{"formula": "Ba3Cr2O8", "sg": "R-3m", "xc": "revPBE", "cell volume per atom [Å³ per atom]": 17, "lab value": "volume 15.74 Å³/atom (diffraction)"}
{"formula": "VAu2", "sg": "Cmcm", "xc": "MS2", "cell volume per atom [Å³ per atom]": 16, "lab value": "volume 15.93 Å³/atom (diffraction)"}
{"formula": "Sr2Si5N8", "sg": "Pmn21", "xc": "rVV10", "cell volume per atom [Å³ per atom]": 12}
{"formula": "Heusler Rh2MnGe", "sg": "Fm-3m", "xc": "PBE+D3", "cell volume per atom [Å³ per atom]": 14}
{"formula": "stephanite (Ag5SbS4)", "xc": "rev-vdW-DF2", "cell volume per atom [Å³ per atom]": 21, "lab value": "volume 20.80 Å³/atom (diffraction)"}
{"formula": "chalcopyrite MgSiP2", "sg": "I-42d", "xc": "PBEsol", "cell volume per atom [Å³ per atom]": 21, "lab value": "volume 20.65 Å³/atom (diffraction)"}
{"formula": "ferberite (FeWO4)", "sg": "P2/c", "xc": "PBE+D3", "remark": "D3 may have made this false", "cell volume per atom [Å³ per atom]": 11, "lab value": "volume 11.66 Å³/atom (diffraction)"}
{"formula": "LaNi12B6", "sg": "Cmc21", "xc": "r2SCANh", "cell volume per atom [Å³ per atom]": 10, "lab value": "volume 10.37 Å³/atom (diffraction)"}
{"formula": "CsSCN", "sg": "Pnma", "xc": "LDA", "cell volume per atom [Å³ per atom]": 23, "lab value": "volume 26.31 Å³/atom (diffraction)"}
{"formula": "fayalite (Fe2SiO4)", "xc": "r²SCAN", "cell volume per atom [Å³ per atom]": 11, "lab value": "volume 10.97 Å³/atom (293 K, diffraction)"}
{"formula": "dolomite CaMg(CO3)2", "sg": "R-3", "case": "with r2SCAN cell and atomic positions", "xc": "AFQMC", "remark": "in a supercell of 10 atoms, carried to the infinite crystal by the RPA", "cell volume per atom [Å³ per atom]": 11, "lab value": "volume 10.72 Å³/atom (diffraction)"}
{"formula": "C15 LuFe2", "sg": "Fd-3m", "xc": "vdW-DF2", "cell volume per atom [Å³ per atom]": 16}
{"formula": "Na3Li(SO4)2·6H2O", "sg": "R3c", "xc": "MS2", "cell volume per atom [Å³ per atom]": 10}
{"formula": "orthorhombic BiTaO4", "xc": "r²SCAN", "cell volume per atom [Å³ per atom]": 14, "lab value": "volume 13.72 Å³/atom (diffraction)"}
{"formula": "tolbachite (CuCl2)", "xc": "PET-OMat (a learned potential that was trained on PBE), at its own relaxed structure and not DFT's", "cell volume per atom [Å³ per atom]": 25, "lab value": "volume 21.92 Å³/atom (diffraction)"}
{"formula": "spinel ZnCr2S4", "sg": "Fd-3m", "xc": "PBE", "cell volume per atom [Å³ per atom]": 18, "lab value": "volume 17.78 Å³/atom (diffraction)"}
{"formula": "6H-perovskite Ba3MgSb2O9", "xc": "revPBE", "cell volume per atom [Å³ per atom]": 15, "lab value": "volume 14.21 Å³/atom (diffraction)"}
{"formula": "RhAs3", "sg": "Im-3", "xc": "rev-vdW-DF2", "cell volume per atom [Å³ per atom]": 19, "lab value": "volume 18.86 Å³/atom (diffraction)"}
{"formula": "alpha-NbO2", "xc": "revPBE+D3", "cell volume per atom [Å³ per atom]": 12, "lab value": "volume 11.59 Å³/atom (diffraction)"}
{"formula": "dwornikite (NiSO4·H2O)", "xc": "HSEsol", "cell volume per atom [Å³ per atom]": 9, "lab value": "volume 9.52 Å³/atom (273 K, diffraction)"}
{"formula": "orthorhombic BaH2", "xc": "PBE+D3", "cell volume per atom [Å³ per atom]": 18, "lab value": "volume 18.54 Å³/atom (diffraction)"}
{"formula": "K2AgIn3Se6", "sg": "C2/c", "xc": "PBE", "cell volume per atom [Å³ per atom]": 32, "lab value": "volume 29.69 Å³/atom (293 K, diffraction)"}
{"formula": "cubic Laves phase ZrMo2", "xc": "r²SCAN", "cell volume per atom [Å³ per atom]": 18, "lab value": "volume 18.15 Å³/atom (diffraction)"}
{"formula": "L21 Ru2TiSi", "xc": "rVV10", "cell volume per atom [Å³ per atom]": 14}